| compound | space group | system | functional | remark | result | expt. |
|---|---|---|---|---|---|---|
| SnAsO4 | I-4m2 | - | r2SCAN | - | E_f -1.3 eV/atom | - |
| trigonal CsLiIrCl6 | P312 | - | LDA | - | calculated band gap Eg 0.0 eV | - |
| orthorhombic LaRuRhPt3 | Imma | - | HSE06 | - | V/N 18 Å³ per atom | - |
| tetragonal K3Na2AuO2Te | P-4m2 | (001) plane strained biaxially by -1% | PBEsol | - | harmonic mean of the directional hole effective masses 1.343 mₑ; energy relative to the unstrained structure 1.072 meV per atom; mean in-plane stress (negative in compression) -0.572 GPa | - |
| monoclinic Ti3Co2Ni | C2/c | - | r2SCAN | - | minimum distance from Ni to its nearest neighbors 2.416 Å; d_max from Ni to its first coordination shell 2.951 Å | - |
| CuAl2-type Cr2B | - | (001) plane strained biaxially by +2% | HSE06 | - | calculated band gap Eg 0.0 eV | unstrained Cr2B (tetragonal, I4/mcm): band gap 0 eV (metallic, no gap) |
| Pb4GeS2Se3 | R-3m | -0.5% biaxial strain in the (11-20) plane | SevenNet-l3i5 (machine-learned potential) | - | energy relative to the unstrained structure 0.374 meV per atom; mean in-plane stress (negative in compression) -0.440 GPa | - |
| orthorhombic Ba2Ni3P3 | Immm | - | PBEsol | - | V/N 20 Å³ per atom | - |
| rhombohedral Sc4Pt2PdNi | R-3m | - | r2SCAN | - | V/N 17 Å³ per atom | - |
| Mn2Rh3As | P-3m1 | - | PBEsol | - | E_f -0.2 eV/atom | - |
| trigonal Cd2HgTe3 | P3m1 | - | r²SCAN+D4 | - | V/N 35 Å³ per atom | - |
| C4H8N3O4As | P1 | on the lattice of C4H8N3O4P | HSE06+D3 | - | calculated lowest direct band-gap energy E_dir 4.699 eV | - |
| rhombohedral Cs2Rb2KCuSb2 | R-3m | - | vdW-DF-cx | - | harmonic mean of the directional hole effective masses 1.539 mₑ | - |
| monoclinic In3Ga2N2As3 | Cm | - | PBEsol | - | E_f -0.1 eV/atom | - |
| NbZrVS6 | P3m1 | - | rev-vdW-DF2 | - | E_f -1.2 eV/atom | - |
| monoclinic C10Cl8 | P21/c | - | r²SCAN+D3(BJ) | - | calculated band gap Eg 2.3 eV | - |
| orthorhombic Hf4Fe4Au2Rh2AlIn3 | Fmm2 | - | r2SCAN | - | DOS near EF (about ±0.4 eV) 0.735 states/eV per atom; spin polarisation near the Fermi level -32.34 %; maximum local spin moment 2.084 Bohr magnetons | - |
| orthorhombic CaMg2Ir | Cmcm | (001) plane strained biaxially by +1% | r2SCAN | - | DOS near EF (about ±0.2 eV) 0.388 states/eV per atom; energy relative to the unstrained structure 1.235 meV per atom; mean in-plane stress (negative in compression) 0.915 GPa | - |
| Cd8S6TeSe | Pm | - | mBJ | - | harmonic mean of the directional hole effective masses 0.625 mₑ | - |
| trigonal Cd2SeTe | P3m1 | - | PBEsol | - | K0 45 GPa | - |
| tetragonal MgCdSi2As4 | I-4 | - | r2SCAN | - | V/N 24 Å³ per atom | - |
| orthorhombic Mo2ZrVSe8 | Pmm2 | - | HSE12s | - | calculated band gap Eg 0.0 eV | - |
| CN2OSe2 | P212121 | at 4 GPa | r²SCAN+D3(BJ) | - | lattice parameter a 4.255 Å; cell parameter along the b axis 8.123 Å; unit-cell edge length c 10.53 Å; ρ 3.904 g/cm³; mean nearest-neighbor separation 1.536 Å; minimum distance from C to its nearest neighbors 1.165 Å | - |
| C10H10Br2CdN6O2 | P-1 | - | HSE06+D3(BJ) | doubtful | harmonic mean of the directional hole effective masses 1.154 mₑ | - |
| cubic Mn2CoAl | F-43m | (110) plane strained biaxially by +1.5% | N12 | doubtful | magnetization M 0.5 μB per atom | unstrained Mn2CoAl (F-43m): saturation moment per atom 0.4875 μB (polycrystal, 5 K, SQUID) |
| BaMnO3 | P-3m1 | - | PBEsol | not the ground state | E_f -2.3 eV/atom | - |
| monoclinic Si3C2Ge | Cm | - | PBEsol | - | lattice parameter a 17.38 Å; cell parameter along the b axis 3.233 Å; unit-cell edge length c 5.910 Å; ρ 3.808 g/cm³; mean nearest-neighbor separation 1.971 Å; β (conventional cell) 108.2 deg | - |
| orthorhombic Ag2ZnGeS2Se2 | Fmm2 | - | r²SCAN0 | - | calculated band gap Eg 2.0 eV | - |
| chalcopyrite MgSiAs2 | - | (100) plane strained biaxially by -3% | PBEsol | - | median optical transition energy 3.940 eV; energy relative to the unstrained structure 12.37 meV per atom; mean in-plane stress (negative in compression) -2.869 GPa | - |
| orthorhombic LaLu2TaO7 | Cmcm | - | SevenNet-0+D3(BJ) (machine-learned potential) | - | K0 163 GPa | - |
| tetragonal WNi7 | I4/mmm | - | r2SCAN | - | DOS near EF (about ±0.2 eV) 0.965 states/eV per atom | - |
| La3RuSi | Pm-3m | - | PBEsol | - | E_f -0.1 eV/atom | - |